DFT results

HfRuGe (P-6m2) by RPA@r2SCAN => formation energy -0.5 eV per atom
C15 NbCo2 (Fd-3m, #227) by DFT-HSE06 (remark: doubtful: it includes the strain energy of another functional's geometry) => formation energy 0.4 eV per atom [measured: formation enthalpy = -13.7 kcal/mol (298 K)]
Hf6CN (P312, #149) by r2SCAN+rVV10 (remark: doubtful: it includes the strain energy of another functional's geometry) => formation energy -0.8 eV per atom
Fe2PtPdGe2 (P4mm) by rSCAN (remark: doubtful: it includes the strain energy of another functional's geometry) => formation energy -0.2 eV per atom
Nb3S (Pm-3n, #223) by DFT-HSE06 => formation energy -0.3 eV per atom
Ta2MoFe (P4/mmm, #123) by DFT-PBEsol => bulk modulus 240 GPa
SnSb (tin antimonide) (Pmma, #51), 1 + 1 superlattice by DFT-r2SCAN (remark: doubtful: the k-mesh, or the interpolation on it, may be too coarse) => lattice constant a 6.008 Å, lattice constant b 5.908 Å, lattice constant c 3.203 Å
Nb4Ru2Co3Pt3 (R-3m, #166), 2 + 2 superlattice by PET-OMat-S (machine-learned potential) => formation energy -0.1 eV per atom
Pb2Bi2S5, isolated sheet, two layers, turned 180°, S over S by DFT-HSE06 => theoretical smallest direct gap 1.426 eV
ZrTiTe2 (P-6m2, #187), 4 + 4 superlattice by PET-MAD-S 1.6 (machine-learned potential) => volume 23 Å³ per atom
Co2AgAl (P4/mmm) by MS0 (remark: doubtful: it includes the strain energy of another functional's geometry) => formation energy -0.2 eV per atom
NiSnBi2 (P3m1, #156) by TASK => density of states within about 0.4 eV of the Fermi level 0.563 states/eV per atom
NaCuZrS3 (Cmcm, #63) by DFT-HSE06 => theoretical band gap 1.4 eV [measured: band gap = 1.4 eV (powder, diffuse reflectance)]
HfZrSn2S8 (P2/m, #10), 1 + 1 superlattice by r2SCAN+D3(BJ) => volume 23 Å³ per atom
TaNi3Ga2 (P4/mmm, #123) by DFT-PBEsol => density of states within about 0.4 eV of the Fermi level 0.681 states/eV per atom
Fe3Co (Pmmn) by DFT-PBEsol (remark: doubtful) => volume 10 Å³ per atom
1T-MnSe2 (P-3m1) by r2SCAN+rVV10 => density 5.640 g/cm³, mean distance to the nearest neighbour 2.489 Å, lattice constant a 3.577 Å, lattice constant c 5.655 Å, mean distance from Se to its 3 nearest neighbours 2.489 Å
Ge2AsP (Aem2, #39), 4 + 4 superlattice by DFT-r2SCAN => density 5.454 g/cm³, mean distance to the nearest neighbour 2.438 Å, lattice constant a 20.43 Å, lattice constant b 5.124 Å, lattice constant c 5.842 Å, mean distance from P to its 5 nearest neighbours 2.539 Å
MgCdScN (P2/m), 3 + 3 superlattice by DFT-r2SCAN => volume 18 Å³ per atom
PtMn4 (I4/m) by DFT-r2SCAN (remark: not the ground state; doubtful) => formation energy 0.4 eV per atom
MnCdSe2 (P-3m1, #164), 3 + 3 superlattice by DFT-r2SCAN (remark: not the ground state) => largest spin moment on one atom 4.395 μB
MgCdY6Al4 (P4/mmm, #123), 1 + 1 superlattice by DFT-r2SCAN => density 4.398 g/cm³, mean distance to the nearest neighbour 3.143 Å
SrNiRuSiGe (Imm2, #44), 1 + 1 superlattice by SevenNet-0 (machine-learned potential) => elastic Debye temperature 273.9 K
AgAu (Pm-3m, #221), 1 + 1 superlattice by DFT (LDA) => theoretical band gap 0.0 eV
CrW3 (Immm, #71) by SevenNet-0 (machine-learned potential) => elastic Debye temperature 219.7 K
Rb2MnBr2Cl2 (I4/mmm, #139), 1 + 1 superlattice by PET-OMat-S (machine-learned potential) (remark: not the ground state) => shear modulus (Hill average) 7.71 GPa, Young's modulus (Hill average) 20.13 GPa, elastic constant C11 32.76 GPa, elastic constant C12 11.43 GPa, elastic constant C13 10.04 GPa, elastic constant C33 27.53 GPa
PdCu3 (I4/mmm, #139) by DFT-HSE06 => formation energy -0.2 eV per atom
HfO2 (hafnium oxide) (Pmn2_1, #31) by DFT-r2SCAN => theoretical band gap 4.3 eV [measured: HfO2 (phase not stated): band gap = 5.8 eV]
La2Lu2Ge2O (I4/mmm, #139) by DFT (LDA) => density of states within about 0.4 eV of the Fermi level 0.749 states/eV per atom
Na2ZnFeF6 (Amm2, #38), 2 + 2 superlattice by DFT-PBEsol => largest spin moment on one atom 3.551 μB
InGaPSb (P2221) by HLE16 => theoretical band gap 0.2 eV
B2SbP (Pmc21) by MGGAC => hole mass (harmonic mean over directions) 0.327 m_e